DFT results

When PbFeO2 (P4/mmm, tetragonal) is calculated with PBEsol (remark: doubtful: it includes the strain energy of another functional's geometry), the heat of formation is -1.00 eV per atom.
We ran GFN1-xTB (tight binding) on HfTi5N6 (P2/m, monoclinic) (-2.4% biaxial strain in the (001) plane) and found that its atomic volume is 9.0 A^3/atom.
When Y2CoC4 (Ibam, orthorhombic) is calculated with PBE, the highest spin magnetic moment among all atomic sites is 0.320 Bohr magnetons.
We ran PBEsol on potassium yttrium tetrafluoride (R-3m, rhombohedral) and found that its compression modulus is 55 GPa.
When cubic perovskite rubidium lead iodide is calculated with PET-OMat-S (machine-learned potential), the lowest zone-center optical phonon frequency (negative if imaginary) is -28.25 cm-1.
When Ga5As4Sb (Cm, monoclinic) (+4.5% uniaxial strain along [010]) is calculated with HSE06@PBE, the calculated band gap is 0.21 eV.
When In4Ga2P3As3 (Cm, monoclinic) (-2% uniaxial strain along [001]) is calculated with PET-OMat-S (machine-learned potential), the strain energy is 1.723 meV atom⁻¹ and the σ (uniaxial, tension positive) is -1.057 GPa.
When PbSn3O4 (Cm, monoclinic) (at 0.5 GPa) is calculated with GLLB-SC, the reciprocal of the direction-averaged inverse hole effective mass is 1.866 m0.
We ran PET-MAD-S 1.6 (machine-learned potential) on Sc3InN4 (Pm-3m, cubic) and found that its compression modulus is 197 GPa.
We ran PBE+D3(BJ) on LiCuBr2 (P-4m2, tetragonal) (+0.75% biaxial strain in the (001) plane) and found that its strain energy is 0.159 meV atom⁻¹ and its direction-averaged in-plane stress σip (positive for tension) is 0.186 GPa.
When half-Heusler ZrNiSn (F-43m) (+2% biaxial strain in the (001) plane) is calculated with LDA, the strain energy is 13.34 meV atom⁻¹ and the direction-averaged in-plane stress σip (positive for tension) is 5.720 GPa.
We ran PET-MAD-S 1.6 (machine-learned potential) on TaVS5 (Cmmm) and found that its atomic volume is 31.6 A^3/atom.
We ran PBEsol on niobium iron antimonide half-Heusler and found that its calculated Eg (direct) is 1.203 eV.
When NbVO4 (Cmmm, orthorhombic) (+2.25% uniaxial strain along [001], other dimensions held) is calculated with revTPSS, the net spin moment is 0.33 μ_B/atom.
When TaMo3S8 (P-6m2, hexagonal) (-0.5% biaxial strain in the (0001) plane) is calculated with GFN1-xTB (tight binding) (remark: doubtful: it relaxed to a cell whose proportions differ from the given one's by over 8%), the D(E) averaged from about 0.4 eV below to about 0.4 eV above EF is 0.213 states/eV per atom, the strain energy is 0.472 meV atom⁻¹ and the direction-averaged in-plane stress σip (positive for tension) is -0.959 GPa.
When γ-Ge3N4 (Fd-3m) (at 6 GPa) is calculated with PBEsol, the lattice parameter a is 8.164 angstrom, the theoretical density is 6.689 g/cc, the mean nearest-neighbour (NN) spacing is 1.907 angstrom and the average first-shell bond length around the Ge site is 1.954 angstrom. Experiment gives Ge3N4 (Fd-3m) at ambient pressure a = 8.213 Å (powder, X-ray diffraction). Experiment gives Ge3N4 (γ, spinel, Fd-3m) at ambient pressure a density of 6.57 g/cm³.
We ran PBEsol on Hf3Al3C5 (P63/mmc, hexagonal) (-1% biaxial strain in the (0001) plane) and found that its atomic volume is 11.6 A^3/atom.
When NiAs-type RhBi is calculated with LDA, the D(E) averaged from about 0.2 eV below to about 0.2 eV above EF is 0.588 states/eV per atom and the mean magnitude of the group velocity on the Fermi surface is 6.444 10⁵ m/s.
We ran PET-OMat-S (machine-learned potential) on Ti4HfCN4 (R3m, rhombohedral) and found that its heat of formation is -1.61 eV per atom.
When In2GaAlO6 (P-6m2, hexagonal) is calculated with SCAN, the calculated band gap is 2.40 eV.
We ran vdW-DF-cx on Sc3In2N5 (R-3m, rhombohedral) (-2.4% uniaxial strain along [0001]) and found that its calculated band gap is 1.24 eV.
When Mg4MnO6 (R-3c, rhombohedral) is calculated with PBE+U, the lattice parameter a is 8.822 angstrom and the c lattice constant is 10.21 angstrom.
When monoclinic H2CdO2 is calculated with HSE06@PBE, the calculated Eg (direct) is 3.342 eV.
When Ga3PAsSb (P3m1, trigonal) is calculated with PBE+D3, the calculated band gap is 0.00 eV.
When omega-phase zirconium is calculated with EAM (force field), the C44 is 13.10 GPa, the VRH Poisson's ratio is 0.372, the vL (polycrystal) is 4.585 km s⁻¹, the shear sound speed (polycrystalline) is 2.067 km s⁻¹ and the Debye temperature ΘD from the average sound velocity is 242.5 K. In experiments on it, the Poisson's ratio is 0.311 (ultrasonic velocities), the longitudinal speed of sound is 4.996 km/s (polycrystal, ultrasonic interferometry at about 7-11 GPa), the transverse speed of sound is 2.616 km/s (polycrystal, ultrasonic interferometry at about 7-11 GPa) and the Debye temperature is 306.1 K (polycrystal, from elastic constants, from ultrasonic speeds at about 7-11 GPa).
When W2MoO9 (Cmmm, orthorhombic) (+1.6% biaxial strain in the (100) plane) is calculated with PBE (remark: doubtful: the gap is so narrow that the bands may be inverted), the electron effective mass is 0.23 m0.
We ran PBEsol on ZrGe2SiO8 (C2) and found that its heat of formation is -2.35 eV per atom.
We ran PBEsol on Co2Cu2Al (Imm2, orthorhombic) (-1.5% uniaxial strain along [100]) and found that its maximum distance from Co to its first-shell neighbors is 2.708 angstrom.
We ran GW (G0W0@PBE) on lithium indium oxide (P-6m2, hexagonal) (at 4 GPa, started as P3m1) and found that its calculated band gap is 1.57 eV. When LiInO2 (tetragonal, I41/amd) at ambient pressure is measured, the band gap is 4.0 eV (powder, UV-vis diffuse reflectance).
When WSTe (P-3m1, trigonal) (-2.25% biaxial strain in the (0001) plane, other dimensions held) is calculated with PBE+D3(BJ), the lowest zone-center optical phonon frequency (negative if imaginary) is 31.34 cm-1.
We ran r2SCAN on In2GaP2As (P3m1) (on the lattice of In2GaP2Sb) and found that its C33 is 106.2 GPa, its C44 is 31.57 GPa, its VRH Poisson's ratio is 0.211, its vL (polycrystal) is 4.610 km s⁻¹, its shear sound speed (polycrystalline) is 2.790 km s⁻¹ and its Debye temperature ΘD from the average sound velocity is 307.0 K.
When In4GaAs2Sb3 (Cm, monoclinic) (+0.75% biaxial strain in the (100) plane) is calculated with PBEsol, the lattice parameter a is 14.67 angstrom, the cell length b is 4.478 angstrom, the c lattice constant is 10.94 angstrom, the theoretical density is 5.586 g/cc, the mean nearest-neighbour (NN) spacing is 2.634 angstrom and the shortest Sb nearest-neighbour distance is 2.664 angstrom.